First-principles data

hcp Rh [#194] by r²SCAN => atomic volume 13.8 Å³ per atom; vs measured: Rh (Fm-3m): volume = 13.75 Å³/atom (diffraction)
Ta2O5 [Pmmn], +1.5% uniaxial strain along [010] by PET-OMAD-S (machine-learned potential) => atomic volume 13.9 Å³ per atom; vs measured: unstrained Ta2O5 (Pmmm): volume = 12.73 Å³/atom (diffraction)
Ga3As2Sb [#44], (100) plane strained biaxially by -3% by PBEsol => atomic volume 23.8 Å³ per atom
Ga3InTe4 [#156], (0001) plane strained biaxially by +1.5% by PBE+D3(BJ) => atomic volume 31.9 Å³ per atom
Al2GaIn2N5 [#160] by rVV10 => atomic volume 13.2 Å³ per atom
Zn3MgO4 [#115] by rigid-ion Morse (force field) => atomic volume 11.8 Å³ per atom
In2Ca [#194] by MACE-MPA-0 (machine-learned potential) => atomic volume 27.2 Å³ per atom
AlGa3O6 [#155] by SevenNet-l3i5 (machine-learned potential) => atomic volume 9.7 Å³ per atom
N-phase NbNaO3 by PBE => atomic volume 12.3 Å³ per atom; vs measured: volume = 11.93 Å³/atom (84 K, diffraction)
CsCl-type FeTi by SevenNet-l3i5 (machine-learned potential) => atomic volume 12.9 Å³ per atom; vs measured: volume = 13.18 Å³/atom (diffraction)
SnCdO2 [#11], at 4 gigapascals by PET-MAD-S 1.6+D3(BJ) (machine-learned potential) => atomic volume 15.6 Å³ per atom
ScBa2SbS6 [#225] by LDA => atomic volume 23.5 Å³ per atom
C14 Laves phase Fe2Ti, (11-20) plane strained biaxially by +1% by EAM (force field) => atomic volume 13.4 Å³ per atom; vs measured: unstrained Fe2Ti (P63/mmc): volume = 12.89 Å³/atom (diffraction)
Hf3Nb3C2N4 [C2/m], C2/m order with 33% unlike pairs by PET-OMat-S (machine-learned potential) => atomic volume 11.6 Å³ per atom
Nb2W [#164] by LDA => atomic volume 16.4 Å³ per atom
zinc-blende InSb [F-43m] by PBE+D3(BJ)+SOC => atomic volume 35.1 Å³ per atom; vs measured: volume = 34.12 Å³/atom (diffraction)
anhydrite (CaSO4) [Cmcm] by PBEsol => atomic volume 12.6 Å³ per atom; vs measured: volume = 12.73 Å³/atom (diffraction)
SbSI [#62], uniaxially strained by +0.75% along [001] by PBE+D3(BJ) => atomic volume 28.9 Å³ per atom; vs measured: unstrained SbSI (Pnma): volume = 29.73 Å³/atom (diffraction)
4H-SrMnO3 [P63/mmc] by CHGNet 0.3.0 (machine-learned potential) (remark: not the ground state) => atomic volume 12.3 Å³ per atom; vs measured: volume = 11.64 Å³/atom (diffraction)
PdLi2Sb [#216] by SevenNet-l3i5 (machine-learned potential) => atomic volume 16.3 Å³ per atom
CuCaOS [#63] by WC => atomic volume 14.9 Å³ per atom
SnPb4SeTe4 [#160] by LDA => atomic volume 30.7 Å³ per atom
CdO [#186] by SevenNet-l3i5 (machine-learned potential) => atomic volume 17.1 Å³ per atom; vs measured: CdO (Fm-3m): volume = 12.94 Å³/atom (diffraction)
WSSe [#8] by PBE+D3(BJ) => atomic volume 18.6 Å³ per atom